Computed values

Q: What does optB88-vdW give for Y2La3Mg [P4/mmm] (-0.75% uniaxial strain along [110])?
A: The volume is 33 Å³ per atom.

Q: What does PBEsol+D3(BJ) give for Rb2HgGeSe4 [I-42m] (-1% biaxial strain in the (100) plane)?
A: The volume is 27 Å³ per atom.

Q: What does DFT-PBEsol give for Co2NbTaSi2 [P-4m2] (-1.5% biaxial strain in the (001) plane)?
A: The volume is 14 Å³ per atom.

Q: What does MACE-MPA-0 (machine-learned potential) give for Ti3Ag [P4/mmm]?
A: The volume is 17 Å³ per atom.
Experimentally, Ti3Ag (P4/mmm) has a volume of 17.31 Å³/atom (diffraction).